Calculated properties

| compound | space group | system | method | remark | total magnetic moment per atom [μB per atom] | experiment |
|---|---|---|---|---|---|---|
| (010) Fe2CoNi3 surface | Cmmm, #65 | thickness t = 5.2 Å | DFT (PBEsol) | - | 1.63 | - |
| PuPt | Cmcm, #63 | - | DFT (PBEsol) | - | 2.69 | saturation moment per atom = 0.11 μB (magnetisation) |
| LiCeCu2P2 | P-3m1, #164 | - | HSE06 hybrid DFT | - | 0.17 | - |
| (11-20) Ir3Co4 surface | R3m, #160 | thickness t = 3.9 Å | DFT (PBEsol) | - | 0.98 | - |
| Cs2InCrCl6 | Fm-3m, #225 | - | TPSS | not the ground state | 0.30 | - |
| (110) Sc2CoGa surface | Fm-3m, #225 | thickness t = 9.0 Å | SOGGA | not the ground state | 0.00 | - |
| (010) PuNiC2 surface | Amm2, #38 | thickness t = 6.8 Å | PBEsol+SOC | - | 1.23 | - |
| (001) Co2Ni surface | I41/amd, #141 | thickness t = 15.5 Å | DFT (PBEsol) | - | 1.33 | - |
| GdPdCd | P-62m, #189 | - | HSE06 hybrid DFT | - | 2.54 | net moment = 2.43 μB/atom (give or take 0.1, in a field of 5 T, at 4.2 K, by magnetisation measurements) |
| CrNiP | Pnma, #62 | - | optPBE-vdW | not the ground state | 0.42 | saturation moment per atom = 0.272 μB (polycrystal, 4.2 K, SQUID magnetometry) |
| FeCo5Al4 | - | (110)-oriented slab, thickness ≈ 8 Å, Ga substituted for the outermost Al | vdW-DF2 | - | 0.49 | - |
| (110) Ir5CoAl4 surface | P4/mmm, #123 | thickness t = 4.2 Å | HISS | - | 0.22 | - |
| Zn2MnNbO6 | P1 | - | r²SCANh | - | 0.40 | - |
| Mn3Ga | Pm-3m, #221 | - | DFT-LDA | - | 0.99 | Mn3Ga (D0_22, I4/mmm): saturation moment per atom = 0.1 μB |
| (110) elpasolite Rb2NaCrF6 surface | - | thickness t = 8.9 Å | DFT (PBEsol) | - | 0.30 | - |
| CeAgCd2 | Fm-3m, #225 | - | r2SCAN meta-GGA | - | 0.21 | - |
| Cr2Fe | Fmmm, #69 | - | DFT (PBEsol) | - | 0.61 | - |
| CrCo5Al4 | P4/mmm, #123 | - | r2SCAN meta-GGA | - | 0.37 | - |
| KMnSbI6 | P312 | (11-20) surface, 7.6 Å film | r²SCAN+rVV10 | - | 0.56 | - |
| CrFeCoGa | F-43m | (110) surface, 4.0 Å film | DFT (PBEsol) | - | 0.04 | - |
| Co (cobalt) | - | (0001)-oriented slab, thickness ≈ 10 Å, Fe substituted for the outermost Co | DFT (PBEsol) | - | 1.88 | - |
| (001) LiUN2 surface | I41/amd, #141 | thickness t = 8.3 Å | PBEsol+SOC | doubtful | 0.15 | - |
| MoMnGaC | P-3m1, #164 | - | HSE12 | - | 0.75 | - |
| (11-20) CsCrTe2 surface | R-3m, #166 | thickness t = 8.3 Å | DFT (PBEsol) | - | 0.75 | - |